Calculated properties

HSE06 run on MoPt2-type VPt₂ finished: min. optical phonon freq. at Γ (imag. as negative) = 110.2 cm⁻¹
r2SCAN run on CdHg₂Cu₂Te₅ [R3m, No. 160] finished: density = 6.902 g/cm³, avg. NN distance rNN = 2.680 Å, a = 4.403 Å, cell length c = 54.97 Å, average distance from the Cu site to its 4 nearest neighbors = 2.605 Å
mTASK run on Mn₃HgTe₄ [P1, No. 1] finished: magnetic moment per atom = 0.00 μB per atom
r2SCAN run on chalcostibite copper antimony disulfide [Pnma, No. 62], uniaxial strain ∥ [010]: -2.4%, transverse dimensions constant finished: theoretical minimum direct energy gap = 1.187 eV [measured: unstrained CuSbS2 (orthorhombic chalcostibite, Pnma): smallest direct gap = 1.41 eV (powder, UV-VIS-NIR diffuse reflectance)]
HSE06+D3(BJ) run on Hf3PtSe8 [P-3m1], -1.6% biaxial strain in the (0001) plane finished: volume = 22.3 Å³/atom
LDA run on chalcopyrite AgFeSe₂ finished: volume = 21.5 Å³/atom
HSE06 run on NaCd₂InSe₃S [Cm, No. 8] finished: volume = 28.8 Å³/atom
PET-OMAD-S (machine-learned potential) run on InGa4As4Sb [R3m] (remark: without LO-TO splitting) finished: highest Γ-point phonon frequency = 257 cm⁻¹
r2SCAN run on SnSbSe [Pmn2₁, No. 31] finished: ΔEf = -0.08 eV per atom
HISS run on barium monosilicide [Cmcm, No. 63] (remark: doubtful) finished: mean magnitude of the group velocity on the Fermi surface = 3.459 10⁵ m/s
v2-sregTM run on Sn₂Si₃C₃ [Pm, No. 6] finished: density of states within about 0.2 eV of the Fermi energy = 0.187 states/eV per atom
r2SCAN run on RbSe3Br [R3m] finished: volume = 36.6 Å³/atom